Simulation summary

1. RuNbO₄ (Cmmm, no. 65): DFT (PBE) magnetic moment 0.17 μB/atom
2. CrMnO4 (P21/m), -0.8% uniaxial strain along [001]: DFT (PBEsol) magnetic moment 0.83 μB/atom; vs measured: unstrained Mn0.5Cr0.5O2 (alloy, orthorhombically distorted rutile, CaCl2 type, Pnnm): saturation moment per atom = 0.107 μB
3. CdMnSeTe (Cm), -1.5% biaxial strain in the (001) plane, other dimensions held: DFT (PBEsol) magnetic moment 1.25 μB/atom
4. PbV₂O₄ (Cmmm, no. 65): r2SCAN meta-GGA magnetic moment 0.57 μB/atom
5. MnPd₂Cu (Fm3̄m, no. 225): PBE+D2 magnetic moment 1.12 μB/atom
6. CrMn₃Ge₄ (R3, no. 146), -3.6% uniaxial strain along [0001], other dimensions held: DFT (PBE) magnetic moment 0.79 μB/atom
7. B2 TiCu (Pm-3m), on the lattice of TiRu: DFT (PBEsol) magnetic moment 0.44 μB/atom
8. BiMn2ScO6 (R3): DFT (PBE) magnetic moment 0.80 μB/atom
9. VSn₂S₅Se (P3m1, no. 156), -1.6% uniaxial strain along [1-100]: DFT-LDA magnetic moment 0.11 μB/atom
10. Sr2SiMnO6 (P-3m1): DFT (PBEsol) (remark: not the ground state) magnetic moment 0.30 μB/atom
11. CoZn₂O₃ (Cmc2₁, no. 36), spins ferromagnetic: DFT (PBE) magnetic moment 0.50 μB/atom
12. La₂NiSnO₆ (Fm3̄m, no. 225), at 10 GPa: r2SCAN meta-GGA magnetic moment 0.20 μB/atom
13. tetragonal SrRuO₃ (I4/mcm, no. 140): r2SCAN meta-GGA magnetic moment 0.41 μB/atom; vs measured: SrRuO3 (orthorhombic distorted perovskite (GdFeO3 type), Pnma): saturation moment per atom = 0.28 μB (high-field magnetization)
14. NaMn2O3 (R-3m): PBE+U magnetic moment 1.33 μB/atom
15. CoNi₄Cu₅ (P6̄m2, no. 187), +3% biaxial strain in the (0001) plane, other dimensions held: DFT (PBEsol) magnetic moment 0.19 μB/atom
16. MnCuZnAl (P4mm, no. 99), +3.38% shear strain between [100] and [001]: MS2 magnetic moment 0.64 μB/atom